DFT results

With DFT (PBEsol), we obtain for GaBSb2 in P3m1 a volumetric mass density of 5.883 g/cm3, a mean NN distance of 2.380 Å, an a of 3.969 Å, a c of 6.703 Å and a ⟨d_NN⟩ (Ga site, 4-fold coordination) of 2.561 Å.
With DFT (r2SCAN), we obtain for Ti3C2Ge MAX phase (-2% [1-100] uniaxial strain) a density of states N(E) averaged over approximately E_F ± 0.4 eV of 0.298 states/eV per atom.
With PET-OMAD-S (machine-learned potential), we obtain for MgPbSSe in R3m an average volume per atom of 29.3 A^3/atom.
With AM05+SOC, we obtain for cubic TiO2 in Fm-3m an average volume per atom of 9.1 A^3/atom. Experimentally, TiO2 (P42/mnm) has a volume of 10.41 Å³/atom (diffraction).
With DFT (PBE), we obtain for AlInO3 in Pm-3m a formation enthalpy of -1.80 eV atom⁻¹.
With DFT (PBE), we obtain for Mn3CrO8 in C2/m an average volume per atom of 9.4 A^3/atom.
Calculations on AlFeBi2O6 in R3 with MACE-MPA-0+D3(BJ) (machine-learned potential) yield a B_0 of 110 GPa.
With DFT-LDA, we obtain for SiGe in P-6m2 an elastic stiffness constant C33 of 203.1 GPa, an elastic stiffness constant C44 of 47.93 GPa, a Poisson's ratio (Voigt–Reuss–Hill average) of 0.211, an empirically estimated Vickers hardness of 9.250 GPa, a longitudinal acoustic velocity (polycrystalline average) of 6.419 km/s and an isotropic aggregate V_S of 3.884 km/s.
With DFT (PBE), we obtain for Fe2BiSbO6 in Cm ((100) in-plane biaxial strain of -1%) an average volume per atom of 14.2 A^3/atom.
With EAM (force field), we obtain for Cu3Al in P4/mmm an average volume per atom of 13.3 A^3/atom.
Calculations on CuNaS in P4/nmm (+3% (001) biaxial strain, out-of-plane dimension fixed) with hybrid DFT (HSE06) yield a computed E_gap of 1.47 eV.
Calculations on ordered Zr0.25Ti0.75Si in P21/m with SevenNet-l3i5 (machine-learned potential) yield an average volume per atom of 15.7 A^3/atom.